{"formula": "carbon diselenide (CSe2)", "sg": "Pa-3, #205", "xc": "r²SCAN+rVV10", "cell volume per atom [Å³/atom]": 29}
{"formula": "BiGaIr2Nb2", "sg": "I-42d, #122", "xc": "HSE12s", "calculated smallest valence-to-conduction band gap at the same k-point [eV]": 1.124, "harmonic mean of the directional hole effective masses [m₀]": 0.550, "Hill shear modulus [GPa]": 77.65, "isotropic Young's modulus in the Voigt–Reuss–Hill (VRH) scheme [GPa]": 205.0, "elastic stiffness constant C11 [GPa]": 282.5, "elastic stiffness constant C12 [GPa]": 146.5}
{"formula": "chalcopyrite magnesium silicon nitride", "case": "biaxial ε_∥ = -2.4%, (001) plane", "xc": "PET-OMAD-S (machine-learned potential)", "cell volume per atom [Å³/atom]": 11}
{"formula": "Fe2Ta3Zr2", "sg": "C2/m, #12", "case": "biaxial ε_∥ = -1.2%, (001) plane", "xc": "HSE06", "cell volume per atom [Å³/atom]": 17}
{"formula": "O6Rh2Sr", "sg": "P-31m, #162", "xc": "TM", "magnetic moment [μB/atom]": 0.2}
{"formula": "O6Ti2Zr", "sg": "P-3m1, #164", "xc": "MACE-MPA-0 (machine-learned potential)", "cell volume per atom [Å³/atom]": 10}
{"formula": "N2ScY", "sg": "C2, #5", "case": "(010) plane strained biaxially by +2%, remaining dimensions unchanged", "xc": "r2SCAN", "strain energy [meV per atom]": 14.04, "mean in-plane normal stress in the tension-positive convention [GPa]": 8.533}
{"formula": "BiCoSbY6", "sg": "P-6, #174", "case": "biaxial ε_∥ = +2%, (10-10) plane", "xc": "PET-MAD-S 1.6 (machine-learned potential)", "strain energy [meV per atom]": 4.281, "mean in-plane normal stress in the tension-positive convention [GPa]": 1.487}
{"formula": "C4H4GaI3N2", "sg": "P-1, #2", "case": "(010) plane strained biaxially by -3.6%, remaining dimensions unchanged", "xc": "rVV10", "remark": "doubtful", "electron effective mass m* [m₀]": 2.70}
{"formula": "C4NbW2Zr", "sg": "P2/m, #10", "case": "in the HfZrW2C4 lattice", "xc": "OFR2", "electronic density of states near the Fermi level (within about 0.2 eV) [states/eV per atom]": 0.369}
{"formula": "tetragonal CoRh2Sb", "xc": "PBEsol+DMFT", "largest screened d-shell local moment in the paramagnetic phase [μB]": 1.406, "max. d-shell μ_inst [μB]": 1.781, "quasiparticle mass enhancement": 3.409}
{"formula": "AlSi2Y", "sg": "P-3m1, #164", "xc": "PET-OMat-S (machine-learned potential)", "cell volume per atom [Å³/atom]": 20}
{"formula": "Ba2MgO6Se", "sg": "Fm-3m, #225", "xc": "revTPSS", "cell volume per atom [Å³/atom]": 13}
{"formula": "Ge3Pt4V", "sg": "I4/mmm, #139", "xc": "BEEF-vdW", "cell volume per atom [Å³/atom]": 16}
{"formula": "Cd7HgSe7Te", "sg": "P3m1", "xc": "r2SCAN", "remark": "doubtful: the gap is so narrow that the bands may be inverted", "harmonic mean of the directional hole effective masses [m₀]": 0.286}
{"formula": "PbGe4O9", "sg": "C2", "case": "+1.2% uniaxial strain along [100]", "xc": "r2SCAN", "lattice parameter a [Å]": 7.455, "lattice parameter b [Å]": 11.46, "lattice parameter c [Å]": 4.659, "mass density [g/cm³]": 5.920, "nearest-neighbor distance averaged over all atoms [Å]": 1.811, "shortest center-to-vertex distance in the Ge coordination polyhedron [Å]": 1.738, "experiment": "PbGe4O9 (C2): a = 7.328, b = 11.447 Å (diffraction structure determination, on the paper's own axes); unstrained PbGe4O9 (otjisumeite): density 5.77 g/cm³ (single crystal, calculated from X-ray cell)"}